First-principles data

Within DFT-PBEsol, Cl2KTl [P-3m1] is found to have a hole eff. mass (directional harmonic avg.) of 1.186 m0, a Hill-averaged shear modulus GH of 8.18 GPa, a polycrystalline Young's modulus (Hill) of 21.68 GPa, an elastic tensor component C11 of 26.25 GPa and an elastic tensor component C12 of 16.52 GPa.
O2Sn [P6222] was studied in SevenNet-l3i5 (machine-learned potential), where its average volume per atom equals 23.6 Å³ per atom. Experimentally, O2Sn (P42/mnm) has a volume of 11.91 Å³/atom (diffraction).
A sheet of AuHO2 (-0.75% uniaxial strain along a shortest lattice vector) was studied in DFT-PBE (remark: doubtful), where its E_vac − E_CBM equals 4.93 eV.
Within PBE+D3(BJ), Cd2Mg5O7 [C2/m] (-2% biaxial strain in the (001) plane) is found to have a computed energy band gap of 1.77 eV.
MnFePtNi5 [P4/mmm] was studied in DFT-PBEsol, where its magnetization M equals 1.21 Bohr magnetons per atom.
Within PBEsol+D3(BJ), a freestanding sheet of Bi4GeSnTe8 (remark: doubtful) is found to have an ionization energy of 5.17 eV.
Within DFT-PBEsol, AsIn7P6 [Cm] is found to have a frequency of the lowest Γ-point optical mode (negative values denote imaginary frequencies) of 47.70 1/cm.
Within r²SCAN+D3(BJ), rutile GeO2 (started as rutile) (remark: doubtful: it includes the strain energy of another functional's geometry) is found to have a formation energy per atom of -1.87 eV/atom. Measurements on GeO2 (P42/mnm) find a formation enthalpy of -580.1 kJ/mol (298.15 K).
Bi2CoMn4 [I4/mcm] was studied in DFT-PBE, where its maximum site-projected spin moment equals 3.470 μ_B.
Al7Rh3TaW [P312] was studied in PET-OMAD-S (machine-learned potential), where its bulk modulus equals 159 GPa.
Within PET-MAD-S 1.6 (machine-learned potential), N5Nb3TaV [R3m] (at 8 GPa) is found to have an average volume per atom of 10.1 Å³ per atom.
K2O6SbTa [P4/mmm] (at 10 GPa) was studied in DFT-PBE (remark: doubtful), where its hole eff. mass (directional harmonic avg.) equals 1.189 m0.
hcp La [P63/mmc] was studied in PET-OMat-S (machine-learned potential), where its average volume per atom equals 37.6 Å³ per atom. In experiments on La (Fm-3m), the volume is 37.13 Å³/atom (diffraction).
CN3NbW3 [Cm] (+1.5% biaxial strain in the (001) plane) was studied in DFT-PBE, where its maximum first-shell Nb–neighbour separation r_max equals 2.246 Å and its perpendicular strain ε⊥ along the (001) normal equals -0.855 %.
Within GFN1-xTB (tight binding), β-N4Si3 [P63/m] (+4.5% shear strain between [11-20] and [1-100]) is found to have a hole eff. mass (directional harmonic avg.) of 1.706 m0, a strain energy of 5.804 meV atom⁻¹ and a shearing stress (τ) of 3.662 GPa.
Within DFT-r2SCAN, sulvanite Cu3NbS4 is found to have a Poisson's ratio from the Hill-averaged bulk and shear moduli of 0.243, a longitudinal sound velocity vl (polycrystalline) of 4.307 km s⁻¹, an isotropic aggregate VS of 2.508 km s⁻¹ and a Debye temperature from elastic constants of 302.1 K.
GaAl3O6 [R3] (+0.75% biaxial strain in the (0001) plane) was studied in DFT (LDA), where its frequency of the lowest Γ-point optical mode (negative values denote imaginary frequencies) equals 219.8 1/cm.
Within DFT-PBEsol, Hf2MnNi [P4/mmm] is found to have a mass density of 12.84 g cm⁻³, a mean nearest-neighbour distance of 2.693 Å, a lattice parameter a of 3.136 Å, a unit-cell parameter c of 6.192 Å and an average nearest-neighbor distance at the 8-coordinate Mn site of 2.682 Å.
Within PET-OMat-S (machine-learned potential), LiMgP [P4/nmm] is found to have an average volume per atom of 16.0 Å³ per atom.
Mg2CdWSe6 [Imm2] was studied in TPSS (remark: doubtful: it includes the strain energy of another functional's geometry), where its formation energy per atom equals -0.47 eV/atom.
delta3-MoN was studied in DFT-PBE, where its density of electronic states g(E) within roughly 0.4 eV on either side of the Fermi level equals 0.403 states/eV per atom.
α-quartz SiO2 [P3221] was studied in DFT-PBEsol, where its average volume per atom equals 12.9 Å³ per atom. As measured, it has a volume of 12.57 Å³/atom (diffraction).
MgO2Zn [R-3m] was studied in rev-vdW-DF2, where its average volume per atom equals 11.7 Å³ per atom.
A sheet of W3Se5Te was studied in PBE0@PBE (remark: doubtful), where its E_vac − E_CBM equals 2.89 eV.